DFT results

PET-OMat-S (machine-learned potential) predicts that BaAu₂SnSeS₃ (P1, no. 1) has a volume per atom of 28.5 Å3/atom.

rVV10 gives Ce_W in 2H-WSe₂ (1 out of 8) a unit cell dimension a of 3.431 angstrom, a c of 13.12 angstrom, an average of the 6 shortest interatomic distances from the doping site of 2.774 angstrom and a change in average atomic volume of 4.218 %.

DD-RSH-CAM predicts that V_Cd× in ordered Cd₀.₅Zn₀.₅S (P4̄m2, no. 115) (periodic cell with 32 atoms) has a calculated HOMO-LUMO gap of 0.000 eV.

hybrid DFT (HSE06) predicts that LiC₂O₂ (C2/m, no. 12) has a unit cell dimension a of 7.317 angstrom, a b-axis lattice constant of 9.504 angstrom and a c of 3.350 angstrom. When LiC2O2 (C2/m) is measured, a = 7.107, b = 9.563, c = 3.297 Å (295 K, X-ray powder diffraction, on the paper's own axes).

DFT (r2SCAN) predicts that the Ag₃Al(100) surface (C2/m, no. 12) (4.0 Å slab) has a mean nearest-neighbour distance of 2.718 angstrom, a slab thickness between the outermost nuclei of 2.648 angstrom and a shortest interatomic distance of 2.676 angstrom.

DFT-PBEsol gives Si_Ge (8-fold site) in HfGe₂ (C2/c, no. 15) (1 out of 20) a density of states within about 0.4 eV of the Fermi energy of 0.288 states/eV per atom.

hybrid DFT (HSE06) gives the (110) surface of HfRhNiSn (F-43m) (6.7 Å film) a density of states within about 0.2 eV of the Fermi energy of 0.459 states/eV per atom.

BEEF-vdW gives Alᵢ× in ordered SrZn₂In₀.₅Al₁.₅ (P4̄m2, no. 115) (periodic cell with 30 atoms) a density of states within about 0.4 eV of the Fermi energy of 0.330 states/eV per atom.

hybrid DFT (HSE06) gives Hf_Ti in Ti₆Pt₇Al₁₆ (Fm3̄m, no. 225) (1 out of 6) a density of states within about 0.4 eV of the Fermi energy of 0.220 states/eV per atom.

DFT-PBEsol gives V_Ir× in Y₃Ir₂NiAl₃ (P31m, no. 157) (supercell size: 27 atoms, reference: pure elements) a defect formation energy of 1.76 eV.

hybrid DFT (HSE06) predicts that the BaMgF₄(010) surface (Cmcm, no. 63) (7.2 Å slab) has an ionization potential of 9.69 eV.

WC gives the orthorhombic perovskite LaYO₃(001) surface (8.8 Å slab) a calculated band gap Eg of 3.43 eV.